Computed values

Within DFT-PBEsol, the (001) surface of Cu2S [P43212] (5.2 Å film) is found to have an EA of 3.6 eV. In the lab, Cu2S (phase not stated) shows an electron affinity of 4.3 eV.
Within DFT-PBEsol, As substituting for Sb (next to 4 Ga) in Ga3Al3P4Sb2 [Pmm2] (1 in 4) is found to have a lattice constant a of 3.985 angstrom, a b of 11.98 angstrom, a unit-cell parameter c of 5.628 angstrom, a mean dopant-site bond length (CN = 4) of 2.468 angstrom and an atomic volume change ΔΩ/Ω<sub>0</sub> of -1.866 %.
Within HSEsol, Cu substituting for Zr in HfZrO4 [Cmmm] (1 in 4) is found to have a calculated largest E<sub>g</sub> near the Fermi energy of 4.135 eV and a calculated energy gap between occupied and unoccupied states of 0.000 eV.
The (10-10) surface of wurtzite InP [P63mc] (14.6 Å film) was studied in DFT-PBE, where its calculated electronic band gap equals 0.8 eV. When InP (P63mc) is measured, the band gap is 1.42 eV (nanostructure, 300 K, photoluminescence).
A (010)-oriented surface of Pd<sub>2</sub>Pt<sub>4</sub>Ge<sub>3</sub> [Amm2] (11.6 Å slab) was studied in DFT (LDA), where its density of states within about 0.2 eV of the Fermi energy equals 0.316 states/eV per atom.
Within PBE+D3(BJ), a two-dimensional (2D) nanosheet of MoSeTe [R3m] (4L) is found to have a cleavage energy of 0.7 J/m^2.
Within DFT-PBE, a Zn substitutional on Al (site 5 of 5) in In<sub>2</sub>Al<sub>5</sub>P<sub>7</sub> [Cm] (1 of 15 replaced) is found to have a lattice constant a of 6.872 angstrom, a b of 3.966 angstrom, a unit-cell parameter c of 23.01 angstrom, a mean dopant-site bond length (CN = 4) of 2.418 angstrom and an atomic volume change ΔΩ/Ω<sub>0</sub> of -0.177 %.
Within DFT-PBEsol, a neutral Te vacancy in PtTe [R-3m] (28-atom cell) is found to have a mean radial displacement of the defect's first coordination shell (positive outward) of -0.005 angstrom and a maximum change in position of a host atom of 0.233 angstrom.
Within DFT-PBEsol, a neutral missing Ir atom in iridium(IV) oxide [P4<sub>2</sub>/mnm] (24-atom host supercell, O-rich regime) is found to have an E<sub>f</sub> of 0.4 eV.
Within WC, MgSn<sub>3</sub>O<sub>4</sub> [P2<sub>1</sub>/m] is found to have a m<sub>e</sub>* of 0.33 m0.
Within PET-OMAD-S+D3(BJ) (machine-learned potential), a two-dimensional (2D) nanosheet of ordered In<sub>0.5</sub>Ga<sub>0.5</sub>S [R3m] (3L) is found to have a cleavage energy of 0.5 J/m^2.
A (11-20)-oriented surface of ordered W<sub>0.5</sub>Mo<sub>0.5</sub>N [P3m1] (4.4 Å slab) was studied in DFT-r2SCAN, where its vacuum work function equals 3.6 eV.
Cs<sub>2</sub>Rb<sub>2</sub>Au<sub>7</sub>Sn<sub>2</sub> [R3m] was studied in DFT-PBEsol, where its density of states within about 0.4 eV of the Fermi energy equals 0.259 states/eV per atom and its excess enthalpy over a mechanical mixture of R-3m Cs<sub>4</sub>Au<sub>7</sub>Sn<sub>2</sub> and R-3m Rb<sub>4</sub>Au<sub>7</sub>Sn<sub>2</sub> equals 0.791 meV/atom.
Within DFT (LDA), an As substitutional on Se in ordered In<sub>0.5</sub>Ga<sub>0.5</sub>S<sub>0.5</sub>Se<sub>0.5</sub> [R3m] (1 of 7 replaced) (remark: doubtful: it includes the strain energy of another functional's geometry) is found to have an energy of substitution of 1.4 eV.
Within PET-OMat-S (machine-learned potential), Y substituting for Na in NaTh3 [Pm-3m] (1 in 8) is found to have an energy of substitution of -1.5 eV.
Within DFT-PBE, a (110)-oriented surface of ordered Ge<sub>0.5</sub>Si<sub>0.5</sub>O<sub>2</sub> [C222<sub>1</sub>] (5.1 Å slab) is found to have an ionization potential (IP) of 8.4 eV.